Relaxed structures from a DFT study of interstitial Mo in WSe2 (P63/mmc)

They can include metastable forms and reference structures, such as a clean host or a free molecule. Learned potentials proposed many of the starting structures, and made any amorphous part.

A periodic cell (MoSe76W38, charge -3, atomic moments summing to 0.9 μB), relaxed in r2SCAN+rVV10:
115
Lattice="-11.5501 -8.5737 0 -13.2001 5.7158 0 -6.6001 0 -13.1509" pbc="T T T"
Mo -28.041 -0.942 -12.618
Se -16.686 -7.698 -11.54
Se -14.83 -4.619 -11.472
Se -26.224 -1.954 -11.505
Se -16.49 3.83 -11.453
Se -24.74 -4.767 -11.436
Se -21.442 -4.756 -11.436
Se -18.134 -4.757 -11.442
Se -23.086 -1.886 -11.413
Se -19.789 -1.903 -11.44
Se -16.498 -1.902 -11.431
Se -13.182 -1.908 -11.417
Se -9.898 -1.904 -11.433
Se -24.748 0.959 -11.434
Se -21.45 0.955 -11.436
Se -18.143 0.961 -11.445
Se -14.844 0.956 -11.443
Se -11.546 0.954 -11.444
Se -8.262 0.965 -11.426
Se -19.8 3.802 -11.437
W -14.843 -6.679 -9.787
W -26.394 -3.824 -9.76
W -23.094 -3.809 -9.772
W -19.787 -3.806 -9.772
W -21.428 -0.948 -9.764
W -18.141 -0.942 -9.772
W -14.845 -0.946 -9.772
W -11.544 -0.938 -9.764
W -8.245 -0.95 -9.775
W -23.096 1.907 -9.765
W -19.798 1.906 -9.774
W -16.493 1.918 -9.784
W -13.189 1.905 -9.774
W -9.909 1.908 -9.768
W -18.143 4.752 -9.766
W -18.169 -6.638 -9.748
W -16.531 -3.795 -9.739
W -13.138 -3.804 -9.721
W -24.719 -0.902 -9.724
Se -16.485 -7.609 -8.122
Se -21.442 -4.759 -8.112
Se -18.158 -4.753 -8.082
Se -14.844 -4.781 -8.117
Se -11.514 -4.743 -8.057
Se -26.406 -1.896 -8.114
Se -23.077 -1.91 -8.095
Se -19.782 -1.902 -8.106
Se -16.491 -1.885 -8.097
Se -13.196 -1.881 -8.09
Se -9.892 -1.897 -8.107
Se -21.438 0.958 -8.105
Se -18.138 0.965 -8.117
Se -14.849 0.964 -8.116
Se -11.55 0.961 -8.1
Se -8.255 0.953 -8.102
Se -19.795 3.816 -8.109
Se -16.496 3.811 -8.105
Se -13.192 3.81 -8.107
Se -11.599 -6.652 -5.017
Se -23.111 -3.86 -5.02
Se -19.787 -3.855 -5.015
Se -9.926 -3.777 -5.007
Se -21.45 -0.952 -5.022
Se -18.104 -0.938 -5.012
Se -19.769 1.937 -5.008
Se -18.143 -6.679 -4.943
Se -14.863 -6.665 -4.946
Se -16.494 -3.811 -4.948
Se -13.209 -3.801 -4.942
Se -14.836 -0.949 -4.942
Se -11.553 -0.944 -4.939
Se -8.248 -0.947 -4.943
Se -4.943 -0.941 -4.941
Se -16.488 1.911 -4.94
Se -13.204 1.894 -4.941
Se -9.9 1.893 -4.941
Se -14.855 4.762 -4.95
W -8.249 -4.703 -3.388
W -23.162 -1.943 -3.406
W -19.743 -1.939 -3.4
W -13.2 -7.609 -3.299
W -18.159 -4.763 -3.297
W -14.851 -4.767 -3.278
W -11.529 -4.77 -3.317
W -21.449 -4.74 -3.318
W -16.5 -1.892 -3.296
W -13.195 -1.898 -3.271
W -9.904 -1.913 -3.29
W -6.593 -1.913 -3.292
W -18.169 0.944 -3.313
W -14.847 0.948 -3.272
W -11.553 0.954 -3.271
W -8.243 0.954 -3.276
W -4.947 0.957 -3.27
W -16.5 3.817 -3.277
W -13.188 3.811 -3.298
Se -21.459 -0.974 -1.82
Se -11.51 -6.681 -1.658
Se -23.09 -3.77 -1.654
Se -19.808 -3.769 -1.652
Se -18.19 -0.964 -1.653
Se -14.838 -6.668 -1.608
Se -16.51 -3.801 -1.623
Se -13.177 -3.824 -1.626
Se -9.87 -3.841 -1.646
Se -6.628 -3.84 -1.646
Se -14.858 -0.957 -1.606
Se -11.539 -0.956 -1.605
Se -8.248 -0.963 -1.618
Se -4.954 -0.958 -1.61
Se -16.522 1.896 -1.625
Se -13.2 1.919 -1.61
Se -9.897 1.934 -1.625
Se -6.602 1.918 -1.61
Se -14.837 4.773 -1.624

A periodic cell (MoSe76W38, charge -1, atomic moments summing to 2.6 μB), relaxed in r2SCAN+rVV10:
115
Lattice="-11.5501 -8.5737 0 -13.2001 5.7158 0 -6.6001 0 -13.1509" pbc="T T T"
Se -16.487 -7.637 -11.608
Se -18.148 -4.734 -11.586
Se -14.827 -4.734 -11.586
Se -26.347 -1.922 -11.593
Se -8.28 0.936 -11.596
Se -19.825 3.763 -11.602
Se -16.449 3.763 -11.602
Se -24.724 -4.781 -11.538
Se -21.444 -4.768 -11.538
Se -23.078 -1.914 -11.534
Se -19.793 -1.905 -11.532
Se -16.486 -1.904 -11.532
Se -13.183 -1.904 -11.532
Se -9.904 -1.918 -11.538
Se -24.735 0.949 -11.538
Se -21.45 0.932 -11.537
Se -18.138 0.931 -11.54
Se -14.825 0.932 -11.537
Se -11.548 0.943 -11.536
W -18.187 -6.658 -9.974
W -14.79 -6.657 -9.971
W -18.137 4.676 -9.99
W -26.396 -3.816 -9.907
W -23.087 -3.816 -9.87
W -19.784 -3.817 -9.882
W -16.488 -3.831 -9.898
W -13.191 -3.816 -9.882
W -24.737 -0.966 -9.885
W -21.439 -0.962 -9.863
W -18.141 -0.964 -9.868
W -14.834 -0.963 -9.865
W -11.538 -0.954 -9.865
W -8.23 -0.957 -9.908
W -23.088 1.895 -9.871
W -19.797 1.893 -9.891
W -16.479 1.894 -9.891
W -13.188 1.893 -9.867
W -9.89 1.89 -9.885
Se -16.488 -7.678 -8.439
Se -19.769 3.812 -8.254
Se -16.507 3.812 -8.252
Se -21.432 -4.777 -8.213
Se -18.131 -4.805 -8.242
Se -14.845 -4.803 -8.242
Se -11.544 -4.775 -8.212
Se -26.412 -1.908 -8.245
Se -23.096 -1.913 -8.203
Se -19.786 -1.921 -8.202
Se -16.488 -1.932 -8.212
Se -13.185 -1.92 -8.201
Se -9.869 -1.904 -8.217
Se -21.434 0.95 -8.205
Se -14.844 0.946 -8.204
Se -8.213 0.949 -8.246
Se -18.137 0.953 -8.218
Se -11.531 0.951 -8.2
Se -13.204 3.813 -8.216
Mo -16.513 -7.435 -6.049
Se -11.536 -6.67 -4.858
Se -18.408 -6.563 -4.918
Se -14.616 -6.551 -4.938
Se -23.119 -3.808 -4.863
Se -19.836 -3.784 -4.864
Se -16.523 -3.809 -4.88
Se -13.206 -3.782 -4.866
Se -9.924 -3.806 -4.87
Se -14.87 -0.952 -4.878
Se -4.974 -1.034 -4.942
Se -21.47 -0.948 -4.875
Se -18.172 -0.948 -4.881
Se -11.572 -0.946 -4.869
Se -8.288 -0.942 -4.88
Se -19.835 1.915 -4.872
Se -16.513 1.913 -4.876
Se -13.224 1.908 -4.874
Se -9.953 1.904 -4.857
Se -14.857 4.773 -4.882
W -4.981 0.953 -3.257
W -13.165 -7.647 -3.176
W -21.474 -4.762 -3.199
W -11.568 -4.759 -3.202
W -8.272 -4.763 -3.209
W -18.175 -4.715 -3.19
W -14.867 -4.713 -3.193
W -23.104 -1.898 -3.195
W -19.825 -1.89 -3.204
W -16.521 -1.902 -3.216
W -13.217 -1.894 -3.202
W -9.922 -1.9 -3.206
W -6.659 -1.887 -3.2
W -8.329 0.924 -3.169
W -18.171 0.961 -3.223
W -14.873 0.951 -3.213
W -11.586 0.956 -3.197
W -16.488 3.826 -3.204
W -13.226 3.811 -3.206
Se -14.892 -6.676 -1.586
Se -6.616 -3.803 -1.556
Se -18.164 -0.938 -1.554
Se -4.971 -0.931 -1.576
Se -16.525 1.912 -1.557
Se -6.61 1.9 -1.575
Se -11.55 -6.658 -1.524
Se -23.125 -3.811 -1.541
Se -19.828 -3.795 -1.534
Se -16.521 -3.791 -1.532
Se -13.215 -3.798 -1.533
Se -9.917 -3.806 -1.546
Se -11.572 -0.951 -1.538
Se -8.284 -0.968 -1.517
Se -21.461 -0.941 -1.536
Se -14.878 -0.947 -1.548
Se -13.236 1.904 -1.542
Se -9.945 1.913 -1.521
Se -14.864 4.749 -1.523

A periodic cell (MoSe76W38, charge +1, atomic moments summing to 2.8 μB), relaxed in r2SCAN+rVV10:
115
Lattice="-11.5501 -8.5737 0 -13.2001 5.7158 0 -6.6001 0 -13.1509" pbc="T T T"
Se -24.751 -4.753 -11.481
Se -21.457 -4.755 -11.476
Se -18.149 -4.77 -11.486
Se -14.841 -4.755 -11.501
Se -26.388 -1.901 -11.486
Se -23.094 -1.901 -11.498
Se -19.793 -1.909 -11.493
Se -16.492 -1.908 -11.499
Se -13.186 -1.89 -11.498
Se -9.885 -1.887 -11.486
Se -24.737 0.962 -11.499
Se -21.444 0.955 -11.5
Se -18.14 0.951 -11.487
Se -14.852 0.964 -11.489
Se -11.556 0.972 -11.476
Se -16.498 3.819 -11.47
Se -16.5 -7.651 -11.412
Se -8.299 0.992 -11.438
Se -19.762 3.834 -11.411
W -18.163 -6.644 -9.783
W -14.821 -6.642 -9.818
W -26.398 -3.806 -9.812
W -23.097 -3.794 -9.82
W -19.796 -3.808 -9.82
W -16.492 -3.812 -9.832
W -13.192 -3.799 -9.84
W -18.139 -0.953 -9.832
W -24.738 -0.944 -9.833
W -21.446 -0.945 -9.835
W -14.844 -0.949 -9.835
W -11.542 -0.94 -9.822
W -8.265 -0.937 -9.785
W -23.087 1.917 -9.832
W -19.801 1.879 -9.816
W -16.495 1.914 -9.815
W -13.206 1.913 -9.818
W -9.939 1.938 -9.773
W -18.102 4.745 -9.736
Se -11.542 -4.751 -8.176
Se -14.832 -4.746 -8.164
Se -26.383 -1.889 -8.157
Se -23.093 -1.888 -8.165
Se -19.794 -1.895 -8.17
Se -16.49 -1.905 -8.171
Se -13.195 -1.901 -8.171
Se -21.449 0.949 -8.16
Se -18.145 0.942 -8.157
Se -14.85 0.945 -8.162
Se -13.192 3.82 -8.156
Se -16.482 -7.594 -8.134
Se -21.454 -4.729 -8.137
Se -18.142 -4.741 -8.147
Se -9.907 -1.905 -8.149
Se -11.575 0.955 -8.138
Se -8.267 0.972 -8.128
Se -19.805 3.794 -8.134
Se -16.457 3.793 -8.114
Se -18.159 -6.678 -4.994
Se -14.893 -6.651 -5.037
Se -11.545 -6.652 -5.017
Se -23.083 -3.83 -5.023
Se -19.775 -3.813 -5.013
Se -16.5 -3.803 -4.989
Se -13.205 -3.8 -4.994
Se -9.901 -3.807 -4.991
Se -21.444 -0.953 -5.002
Se -18.155 -0.957 -4.98
Se -14.86 -0.953 -4.98
Se -11.556 -0.963 -4.981
Se -8.257 -0.97 -4.986
Se -4.967 -0.969 -4.994
Se -19.808 1.893 -4.975
Se -16.519 1.888 -4.987
Se -13.208 1.883 -5.004
Se -9.896 1.871 -5.013
Se -14.868 4.736 -5.017
W -13.248 -7.603 -3.415
W -21.411 -4.796 -3.378
W -23.086 -1.921 -3.366
W -13.187 3.786 -3.367
W -18.145 -4.771 -3.333
W -14.855 -4.772 -3.336
W -8.264 -4.774 -3.319
W -11.549 -4.737 -3.335
W -19.808 -1.918 -3.329
W -16.507 -1.909 -3.316
W -13.212 -1.905 -3.319
W -9.904 -1.913 -3.316
W -6.612 -1.914 -3.318
W -18.158 0.941 -3.31
W -8.253 0.935 -3.33
W -4.952 0.948 -3.339
W -14.858 0.954 -3.319
W -11.555 0.95 -3.331
W -16.529 3.784 -3.333
Se -14.852 -6.677 -1.681
Se -11.588 -6.692 -1.74
Se -23.051 -3.85 -1.713
Se -19.795 -3.83 -1.675
Se -16.498 -3.822 -1.662
Se -13.21 -3.809 -1.664
Se -9.906 -3.813 -1.651
Se -6.613 -3.82 -1.652
Se -21.465 -0.971 -1.665
Se -18.164 -0.968 -1.652
Se -14.858 -0.95 -1.652
Se -8.256 -0.957 -1.653
Se -4.963 -0.957 -1.665
Se -11.557 -0.949 -1.658
Se -13.202 1.912 -1.665
Se -9.893 1.897 -1.675
Se -6.599 1.895 -1.67
Se -14.85 4.793 -1.739
Se -16.51 1.897 -1.65
Mo 0 0 0

A periodic cell (MoSe76W38, charge +3, atomic moments summing to 2.8 μB), relaxed in r2SCAN+rVV10:
115
Lattice="-11.5501 -8.5737 0 -13.2001 5.7158 0 -6.6001 0 -13.1509" pbc="T T T"
Se -16.482 -7.623 -11.46
Se -24.759 -4.771 -11.513
Se -21.463 -4.761 -11.515
Se -18.148 -4.772 -11.505
Se -14.834 -4.759 -11.514
Se -26.38 -1.914 -11.514
Se -23.099 -1.918 -11.518
Se -19.8 -1.929 -11.513
Se -16.494 -1.927 -11.513
Se -13.195 -1.908 -11.513
Se -9.905 -1.919 -11.506
Se -24.742 0.945 -11.513
Se -21.456 0.921 -11.516
Se -18.144 0.917 -11.515
Se -14.861 0.939 -11.513
Se -11.573 0.946 -11.514
Se -8.269 0.949 -11.46
Se -19.8 3.781 -11.467
Se -16.498 3.794 -11.506
W -23.106 -3.817 -9.852
W -13.192 -3.814 -9.851
W -24.742 -0.965 -9.851
W -21.452 -0.973 -9.851
W -18.146 -0.978 -9.851
W -14.851 -0.966 -9.85
W -13.213 1.895 -9.85
W -18.15 -6.656 -9.814
W -14.811 -6.658 -9.842
W -26.406 -3.817 -9.846
W -19.805 -3.832 -9.845
W -16.494 -3.829 -9.845
W -11.549 -0.957 -9.846
W -8.272 -0.98 -9.816
W -19.8 1.85 -9.844
W -23.093 1.893 -9.847
W -16.509 1.889 -9.846
W -9.939 1.915 -9.843
W -18.129 4.736 -9.815
Se -16.478 -7.623 -8.176
Se -21.465 -4.769 -8.178
Se -18.148 -4.763 -8.167
Se -14.832 -4.765 -8.178
Se -11.544 -4.773 -8.187
Se -26.385 -1.91 -8.178
Se -23.099 -1.918 -8.183
Se -19.8 -1.924 -8.187
Se -16.495 -1.922 -8.184
Se -13.198 -1.911 -8.186
Se -9.912 -1.923 -8.169
Se -21.449 0.925 -8.179
Se -18.152 0.921 -8.179
Se -14.857 0.937 -8.185
Se -11.566 0.95 -8.179
Se -8.272 0.951 -8.177
Se -19.8 3.774 -8.176
Se -16.489 3.789 -8.168
Se -13.204 3.801 -8.186
Se -18.146 -6.659 -4.965
Se -14.861 -6.647 -4.983
Se -11.55 -6.632 -4.974
Se -23.079 -3.809 -4.974
Se -19.785 -3.808 -4.972
Se -16.494 -3.795 -4.966
Se -13.198 -3.779 -4.972
Se -9.902 -3.784 -4.972
Se -21.438 -0.935 -4.982
Se -18.152 -0.948 -4.965
Se -14.856 -0.936 -4.966
Se -11.551 -0.934 -4.964
Se -8.251 -0.94 -4.967
Se -4.965 -0.948 -4.973
Se -19.806 1.915 -4.964
Se -16.519 1.907 -4.973
Se -13.202 1.904 -4.984
Se -9.885 1.911 -4.973
Se -14.872 4.764 -4.975
W -13.221 -7.594 -3.336
W -21.411 -4.773 -3.308
W -18.137 -4.753 -3.301
W -8.257 -4.751 -3.304
W -14.841 -4.747 -3.305
W -11.55 -4.708 -3.307
W -23.078 -1.878 -3.335
W -19.802 -1.901 -3.305
W -16.499 -1.892 -3.301
W -13.204 -1.88 -3.3
W -9.898 -1.885 -3.3
W -6.609 -1.893 -3.3
W -18.158 0.956 -3.3
W -14.856 0.971 -3.306
W -11.546 0.974 -3.306
W -8.244 0.959 -3.299
W -4.945 0.959 -3.305
W -16.539 3.8 -3.309
W -13.2 3.798 -3.337
Se -11.551 -6.639 -1.685
Se -23.082 -3.807 -1.691
Se -14.868 4.765 -1.691
Se -14.853 -6.652 -1.645
Se -19.777 -3.804 -1.637
Se -16.49 -3.797 -1.638
Se -13.206 -3.775 -1.636
Se -9.894 -3.779 -1.635
Se -6.608 -3.803 -1.638
Se -18.155 -0.95 -1.638
Se -21.445 -0.939 -1.645
Se -14.856 -0.931 -1.638
Se -11.551 -0.929 -1.638
Se -8.251 -0.94 -1.633
Se -4.97 -0.945 -1.637
Se -16.517 1.9 -1.637
Se -13.202 1.914 -1.646
Se -9.887 1.902 -1.636
Se -6.591 1.913 -1.638
Mo 0 0 0

A periodic cell (MoSe36W18, charge +2, atomic moments summing to 3.5 μB), relaxed in r2SCAN+rVV10:
55
Lattice="9.9001 0 0 4.95 8.5737 0 0 0 13.1509" pbc="T T T"
Mo 9.894 1.894 0.367
Se 1.748 0.874 1.737
Se 4.945 0.939 1.696
Se 8.139 0.875 1.739
Se 3.299 3.796 1.69
Se 6.594 3.796 1.688
Se 9.893 3.921 1.738
Se 4.946 6.65 1.687
Se 8.247 6.653 1.681
Se 11.548 6.651 1.693
W 4.943 4.744 3.344
W 3.316 1.902 3.369
W 6.562 1.902 3.373
W 9.889 1.882 3.357
W 8.208 4.763 3.371
W 11.569 4.756 3.369
W 6.592 7.563 3.369
W 9.887 7.596 3.354
W 13.192 7.566 3.371
Se 1.646 0.931 5.008
Se 4.941 0.927 5.031
Se 8.242 0.933 5.011
Se 3.311 3.803 5.03
Se 6.582 3.804 5.033
Se 9.893 3.798 5.006
Se 4.947 6.637 5.032
Se 8.25 6.655 5.035
Se 11.538 6.651 5.031
Se 3.337 1.918 8.034
Se 6.582 1.913 8.036
Se 9.912 1.906 8.035
Se 8.232 4.778 8.033
Se 11.585 4.779 8.035
Se 6.611 7.587 8.032
Se 13.201 7.593 8.036
Se 4.96 4.764 8.082
Se 9.905 7.618 8.073
W 1.729 0.915 9.656
W 8.204 0.922 9.659
W 4.961 0.965 9.722
W 3.303 3.808 9.725
W 6.624 3.806 9.724
W 9.911 3.891 9.658
W 4.961 6.689 9.724
W 8.249 6.663 9.721
W 11.57 6.665 9.722
Se 9.917 1.906 11.118
Se 3.301 1.895 11.379
Se 6.613 1.894 11.378
Se 4.959 4.764 11.382
Se 8.264 4.761 11.384
Se 11.548 4.762 11.38
Se 6.611 7.625 11.382
Se 9.904 7.617 11.381
Se 13.2 7.629 11.379

A periodic cell (MoSe36W18, atomic moments summing to 3.7 μB), relaxed in r2SCAN+rVV10 with forces of up to 0.12 eV/Å left:
55
Lattice="9.9001 0 0 4.95 8.5737 0 0 0 13.1509" pbc="T T T"
Se 6.613 3.825 1.545
Se 4.96 6.677 1.545
Se 8.277 6.683 1.541
Se 11.568 6.716 1.54
Se 1.664 0.96 1.557
Se 4.974 0.972 1.561
Se 8.265 0.973 1.567
Se 3.317 3.825 1.554
Se 9.911 3.824 1.554
W 3.322 1.902 3.208
W 6.612 1.928 3.23
W 9.907 1.911 3.216
W 4.979 4.777 3.204
W 8.241 4.779 3.199
W 11.558 4.823 3.183
W 6.611 7.601 3.191
W 9.916 7.638 3.221
W 13.213 7.635 3.224
Se 1.674 0.927 4.858
Se 4.968 0.973 4.896
Se 8.268 0.973 4.896
Se 6.618 3.835 4.887
Se 3.31 3.852 4.852
Se 9.923 3.86 4.859
Se 4.973 6.679 4.878
Se 8.264 6.679 4.878
Se 11.567 6.696 4.891
Mo 1.674 2.866 6.622
Se 3.322 1.827 8.302
Se 9.908 1.843 8.304
Se 6.613 1.868 8.282
Se 4.963 4.733 8.261
Se 8.26 4.732 8.264
Se 11.551 4.807 8.301
Se 6.613 7.58 8.27
Se 9.918 7.602 8.29
Se 13.205 7.604 8.294
W 3.322 3.796 9.936
W 6.615 3.779 9.933
W 9.909 3.802 9.946
W 4.968 6.642 9.939
W 8.265 6.641 9.943
W 1.67 0.88 9.975
W 4.995 0.922 9.974
W 8.249 0.93 9.969
W 11.566 6.688 9.985
Se 3.315 1.884 11.603
Se 6.618 1.887 11.626
Se 9.918 1.883 11.607
Se 4.959 4.73 11.593
Se 8.259 4.731 11.598
Se 11.566 4.743 11.601
Se 6.612 7.565 11.62
Se 9.898 7.595 11.633
Se 13.226 7.601 11.626

A periodic cell (MoSe36W18, charge -2, atomic moments summing to 1.7 μB), relaxed in r2SCAN+rVV10 with forces of up to 0.13 eV/Å left:
55
Lattice="9.9001 0 0 4.95 8.5737 0 0 0 13.1509" pbc="T T T"
Se 5.013 6.792 1.349
Se 8.416 0.914 1.352
Se 1.665 0.93 1.544
Se 4.843 0.861 1.451
Se 3.222 3.726 1.465
Se 11.548 6.638 1.503
Se 9.808 3.83 1.663
Se 8.236 6.527 1.662
Se 6.481 3.714 1.753
W 6.708 1.478 3.014
W 4.687 5.046 3.036
W 13.288 7.645 3.111
W 3.251 1.836 3.235
W 9.895 1.835 3.213
W 11.614 4.743 3.175
W 6.551 7.604 3.213
W 9.931 7.632 3.175
W 8.119 4.648 3.428
Mo 5.726 3.273 4.293
Se 11.607 6.671 4.82
Se 1.628 0.909 4.906
Se 4.941 0.905 4.935
Se 8.273 0.885 4.863
Se 3.293 3.776 4.934
Se 10.01 3.772 4.865
Se 4.923 6.698 4.88
Se 8.286 6.724 4.864
Se 7.191 4.081 5.875
Se 3.29 1.898 8.279
Se 6.586 1.902 8.288
Se 9.883 1.912 8.28
Se 4.94 4.753 8.288
Se 11.535 4.753 8.286
Se 6.598 7.606 8.281
Se 9.887 7.615 8.288
Se 13.186 7.611 8.28
Se 8.302 4.797 8.397
W 1.633 0.948 9.936
W 8.241 0.955 9.943
W 4.946 6.66 9.944
W 11.538 6.661 9.948
W 4.949 0.946 9.951
W 3.292 3.812 9.95
W 6.598 3.814 9.959
W 9.922 3.798 9.99
W 8.252 6.698 9.993
Se 3.284 1.893 11.596
Se 6.589 1.902 11.614
Se 9.892 1.883 11.617
Se 4.94 4.754 11.616
Se 8.242 4.758 11.646
Se 11.556 4.764 11.633
Se 6.578 7.627 11.614
Se 9.906 7.623 11.633
Se 13.186 7.613 11.596

A periodic cell (MoSe36W18, charge -3, atomic moments summing to 0.9 μB), relaxed in r2SCAN+rVV10 with forces of up to 0.14 eV/Å left:
55
Lattice="9.9001 0 0 4.95 8.5737 0 0 0 13.1509" pbc="T T T"
Se 1.706 1.106 1.347
Se 10.056 3.81 1.339
Se 4.869 6.628 1.45
Se 8.243 0.966 1.48
Se 3.307 3.829 1.538
Se 6.495 3.781 1.454
Se 4.94 0.829 1.67
Se 8.116 6.606 1.652
Se 11.427 6.75 1.678
W 8.366 4.418 3.013
W 6.357 7.91 3.028
W 9.972 1.967 3.094
W 3.249 1.919 3.199
W 6.655 1.967 3.161
W 4.883 4.749 3.23
W 11.525 4.731 3.198
W 13.28 7.662 3.16
W 9.65 7.493 3.433
Mo 7.362 6.159 4.339
Se 4.994 1.029 4.836
Se 8.299 1.001 4.805
Se 11.626 6.694 4.831
Se 1.615 1.02 4.856
Se 3.261 3.804 4.886
Se 6.559 3.791 4.928
Se 9.919 3.779 4.855
Se 4.91 6.68 4.936
Se 8.802 7.009 5.923
Se 3.318 1.888 8.28
Se 6.608 1.898 8.287
Se 9.909 1.895 8.283
Se 4.96 4.758 8.28
Se 8.254 4.765 8.287
Se 11.553 4.771 8.278
Se 6.607 7.606 8.29
Se 13.202 7.613 8.289
Se 9.973 7.645 8.406
W 1.668 0.936 9.947
W 3.298 3.807 9.937
W 9.91 3.819 9.944
W 8.256 0.947 9.953
W 4.974 0.982 9.993
W 6.62 3.801 9.953
W 4.96 6.675 9.957
W 8.259 6.673 9.966
W 11.595 6.65 9.996
Se 3.299 1.911 11.616
Se 6.623 1.908 11.639
Se 9.908 1.901 11.597
Se 11.562 4.739 11.625
Se 4.953 4.751 11.599
Se 8.257 4.761 11.618
Se 6.606 7.613 11.63
Se 13.223 7.627 11.642
Se 9.914 7.617 11.654

A periodic cell (MoSe36W18, charge +1, atomic moments summing to 2.6 μB), relaxed in r2SCAN+rVV10:
55
Lattice="9.9001 0 0 4.95 8.5737 0 0 0 13.1509" pbc="T T T"
Se 1.677 0.929 1.512
Se 8.222 0.934 1.513
Se 3.332 3.798 1.512
Se 6.578 3.795 1.517
Se 9.901 3.805 1.513
Se 8.248 6.691 1.517
Se 11.554 6.697 1.513
Se 4.946 0.948 1.562
Se 4.952 6.668 1.553
W 9.898 1.826 3.137
W 8.194 4.787 3.143
W 11.608 4.79 3.132
W 3.282 1.907 3.204
W 6.604 1.903 3.206
W 4.949 4.746 3.202
W 6.609 7.619 3.202
W 9.896 7.597 3.204
W 13.186 7.622 3.201
Se 9.92 3.8 4.626
Se 1.64 0.95 4.862
Se 4.946 0.949 4.863
Se 8.261 0.955 4.86
Se 3.293 3.821 4.858
Se 6.611 3.815 4.862
Se 4.951 6.667 4.862
Se 8.249 6.654 4.865
Se 11.555 6.651 4.858
Mo 9.851 3.831 7.016
Se 9.851 1.84 8.349
Se 3.266 1.91 8.312
Se 6.573 1.913 8.313
Se 4.934 4.758 8.328
Se 11.623 4.829 8.341
Se 6.573 7.624 8.301
Se 9.869 7.619 8.315
Se 13.173 7.64 8.329
Se 8.127 4.798 8.353
W 1.648 0.942 9.987
W 4.928 0.961 9.967
W 8.191 0.968 10.005
W 3.296 3.811 9.993
W 6.557 3.788 10.01
W 9.897 3.832 10.007
W 4.939 6.681 9.977
W 8.22 6.711 9.997
W 11.528 6.704 9.999
Se 3.282 1.903 11.646
Se 9.88 1.908 11.637
Se 8.224 4.774 11.639
Se 11.541 4.78 11.65
Se 6.549 1.894 11.667
Se 4.924 4.778 11.656
Se 6.565 7.626 11.655
Se 9.873 7.639 11.652
Se 13.188 7.626 11.651

A periodic cell (MoSe76W38, charge +1, atomic moments summing to 2.8 μB), relaxed in r2SCAN+rVV10:
115
Lattice="-11.5501 -8.5737 0 -13.2001 5.7158 0 -6.6001 0 -13.1509" pbc="T T T"
Se -16.501 -7.626 -11.499
Se -24.757 -4.781 -11.494
Se -21.456 -4.781 -11.499
Se -18.15 -4.763 -11.498
Se -14.849 -4.76 -11.486
Se -26.408 -1.916 -11.499
Se -23.104 -1.922 -11.486
Se -19.816 -1.91 -11.49
Se -16.519 -1.901 -11.477
Se -21.462 0.946 -11.47
Se -18.166 0.948 -11.482
Se -14.871 0.946 -11.477
Se -11.563 0.932 -11.485
Se -8.255 0.946 -11.501
Se -19.802 3.801 -11.486
Se -16.508 3.8 -11.498
Se -13.261 -1.883 -11.439
Se -9.912 -1.95 -11.409
Se -24.727 0.962 -11.413
W -18.156 -6.672 -9.84
W -14.851 -6.672 -9.832
W -26.41 -3.818 -9.835
W -23.103 -3.826 -9.832
W -19.808 -3.822 -9.835
W -16.506 -3.813 -9.822
W -13.229 -3.811 -9.785
W -24.764 -0.992 -9.816
W -21.459 -0.959 -9.815
W -18.17 -0.96 -9.819
W -14.902 -0.935 -9.775
W -11.578 -0.944 -9.784
W -8.234 -0.94 -9.817
W -19.812 1.895 -9.812
W -16.511 1.907 -9.821
W -13.21 1.893 -9.821
W -9.906 1.89 -9.831
W -18.152 4.757 -9.833
W -23.066 1.871 -9.736
Se -16.506 -7.624 -8.176
Se -21.454 -4.777 -8.171
Se -18.159 -4.773 -8.171
Se -26.412 -1.924 -8.16
Se -23.109 -1.93 -8.157
Se -19.813 -1.927 -8.162
Se -18.156 0.947 -8.157
Se -8.246 0.957 -8.163
Se -19.796 3.812 -8.156
Se -16.507 3.812 -8.165
Se -13.208 3.806 -8.17
Se -14.871 -4.778 -8.148
Se -11.568 -4.794 -8.133
Se -16.538 -1.916 -8.139
Se -13.231 -1.901 -8.128
Se -9.896 -1.893 -8.135
Se -21.422 0.92 -8.114
Se -14.868 0.971 -8.139
Se -11.556 0.961 -8.148
Se -14.835 -6.65 -4.991
Se -11.54 -6.666 -4.977
Se -18.137 -6.643 -4.995
Se -23.088 -3.801 -4.981
Se -19.792 -3.797 -4.981
Se -16.489 -3.805 -4.982
Se -13.19 -3.813 -4.988
Se -9.901 -3.812 -4.997
Se -21.451 -0.958 -4.99
Se -18.14 -0.959 -5.004
Se -14.829 -0.972 -5.013
Se -11.541 -0.948 -4.996
Se -8.275 -0.92 -5.039
Se -4.927 -0.922 -5.019
Se -19.801 1.894 -5.016
Se -16.465 1.902 -5.023
Se -13.159 1.916 -5.013
Se -9.883 1.927 -4.992
Se -14.826 4.778 -5.003
W -6.63 -1.869 -3.416
W -18.118 0.944 -3.367
W -14.794 0.934 -3.377
W -16.468 3.811 -3.365
W -13.196 -7.618 -3.32
W -21.439 -4.752 -3.318
W -14.837 -4.755 -3.317
W -11.545 -4.757 -3.32
W -8.263 -4.778 -3.336
W -18.143 -4.748 -3.32
W -23.09 -1.902 -3.313
W -19.791 -1.889 -3.321
W -16.487 -1.893 -3.331
W -13.186 -1.908 -3.331
W -9.884 -1.895 -3.341
W -11.527 0.96 -3.334
W -8.238 0.959 -3.338
W -4.933 0.99 -3.336
W -13.191 3.813 -3.33
Se -14.839 -6.657 -1.653
Se -11.545 -6.663 -1.654
Se -23.097 -3.811 -1.654
Se -19.791 -3.793 -1.653
Se -16.489 -3.793 -1.658
Se -13.188 -3.8 -1.654
Se -9.895 -3.801 -1.667
Se -6.588 -3.764 -1.747
Se -4.97 -0.963 -1.735
Se -21.442 -0.947 -1.652
Se -18.134 -0.931 -1.666
Se -14.825 -0.947 -1.675
Se -11.531 -0.948 -1.671
Se -8.235 -0.945 -1.683
Se -16.431 1.884 -1.71
Se -13.177 1.901 -1.675
Se -9.881 1.91 -1.663
Se -6.593 1.921 -1.666
Se -14.847 4.76 -1.666
Mo -4.954 -2.873 -0.003
